Zn8SeTe7 in P3m1 was studied in PET-OMat-S (machine-learned potential) (remark: without LO-TO splitting), where its top optical phonon equals 207 cm-1.

Pd5Pb in C2/m was studied in HSE, where its energy of formation equals -0.35 eV/atom.

SnSiO4 in Cmmm, #65 (under +4.5% shear between [001] and [010]) was studied in HSE, where its calculated band gap equals 4.09 eV.

cubic perovskite potassium tantalate (under +3.6% shear between [001] and [110]) was studied in HSE06+BSE, where its refractive index at 589 nm with excitons equals 2.350. In experiments on unstrained KTaO3 (Pm-3m), the refractive index is 2.152 (single crystal, refractive index at 1539 nm).

Within HSE03, Co2Pt in Cmcm, #63 is found to have a density of states within about 0.2 eV of the Fermi level of 0.406 states/eV per atom, a spin polarisation near the Fermi level of -45.22 % and a largest spin moment on one atom of 2.371 μB.

Within WC, AuPt5 in P4/mmm, #123 (+1.2% isotropic strain within the (001) plane) is found to have a density of states within about 0.2 eV of the Fermi level of 1.505 states/eV per atom.

Within GGA-PBEsol, C16 NiZr2 is found to have a calculated band gap of 0.00 eV. Experimentally, it has a band gap of 0 eV (a metal, no gap).

Within GGA-PBEsol, Li4Ba2Ca2SbAs3 in Cm (remark: doubtful: it relaxed to a cell whose proportions differ from the given one's by over 8%) is found to have a longitudinal speed of sound in a polycrystal of 4.435 km/s, a transverse speed of sound in a polycrystal of 2.729 km/s and an elastic Debye temperature of 311.3 K.

Within PBEsol on HSE06 bands + spin-orbit coupling, 2H-WSe2 in P63/mmc is found to have an electron mobility at 300 K (along c) of 210.5 cm²/(V s), a hole mobility at 300 K (mean over directions) of 447.9 cm²/(V s), a hole mobility at 300 K (in the basal plane) of 508.8 cm²/(V s), a hole mobility at 300 K (along c) of 325.9 cm²/(V s), a hole mobility at 300 K (along the stress) of 508.8 cm²/(V s) and a hole mobility at 300 K (across the stress, on average) of 417.4 cm²/(V s). In experiments on it, the electron mobility is 100 cm²/(V s), the hole mobility is 80 cm²/(V s) and the hole mobility is 178 cm²/(V s) (4.3e+16 carriers per cm³, in the basal plane, 295 K, Hall mobility, van der Pauw Hall effect).

AlGaB2N4 in R3m, #160 was studied in GGA-PBEsol, where its transverse speed of sound in a polycrystal equals 5.596 km/s and its elastic Debye temperature equals 913.4 K.

SiO2 (silica) in P6322, #182 (+1.6% [0001] uniaxial strain) was studied in GGA-PBEsol, where its volume equals 15.9 Å³/atom. As measured, unstrained SiO2 (P3221) has a volume of 12.55 Å³/atom (diffraction).

TaNb2C3 in P-6m2 (on the lattice of TaMo2C3) was studied in r²SCAN, where its density of states within about 0.4 eV of the Fermi level equals 0.659 states/eV per atom.

CoPS (cobalt phosphosulfide) in Pmn21, #31 was studied in MS2 (remark: doubtful: it includes the strain energy of another functional's geometry), where its energy of formation equals -0.69 eV/atom.

Within GGA-PBEsol, 4H-ZnS in P63mc (-2.4% uniaxial strain along [11-20]) is found to have a volume of 19.0 Å³/atom. Experiment gives unstrained ZnS (4-layer polytype, P63mc) a volume of 19.81 Å³/atom (diffraction).

AgCuZnSiSe4 in I-4 (+0.5% biaxial strain in the (100) plane) was studied in HSE, where its lowest optical phonon at the zone centre (negative if imaginary) equals 51.56 cm⁻¹.

Within r²SCAN, B2 FeV (remark: doubtful; without LO-TO splitting) is found to have a top optical phonon of 198 cm-1.

Within r²SCAN, SrAgSi3 in I4mm (-1.2% biaxial strain in the (110) plane) is found to have a lowest optical phonon at the zone centre (negative if imaginary) of 96.42 cm⁻¹.

Within HSE, Nb2HfSi2C5 in P3m1, #156 is found to have a lowest optical phonon at the zone centre (negative if imaginary) of 45.33 cm⁻¹.

FeCrTa2 in Fm-3m, #225 (biaxially strained by +3% in the (001) plane, cell otherwise fixed) was studied in r²SCAN, where its calculated band gap equals 0.00 eV.

In2AgBaGe in Imm2, #44 was studied in r²SCAN (remark: doubtful: it relaxed to a cell whose proportions differ from the given one's by over 8%), where its density of states within about 0.2 eV of the Fermi level equals 0.246 states/eV per atom, its Drude plasma energy (mean over directions) equals 3.823 eV and its resistivity times mean free path, ρλ (mean over directions) equals 25.92 10⁻¹⁶ Ω m².

CdMgSe2 in Cm, #8 was studied in GGA-PBEsol, where its transverse speed of sound in a polycrystal equals 1.794 km/s and its elastic Debye temperature equals 200.1 K.

Cd2Pb2S3Te in Pm, #6 (+3% [010] uniaxial strain) was studied in r²SCAN+SOC, where its calculated band gap equals 1.01 eV.

Within r²SCAN+D3(BJ), Sc2O2IBr in C2/m is found to have a mean electron mass of 2.12 m_e.

Within HSE, W5V3 in Im-3m, #229 (-0.75% isotropic strain within the (110) plane) is found to have a volume of 14.6 Å³/atom.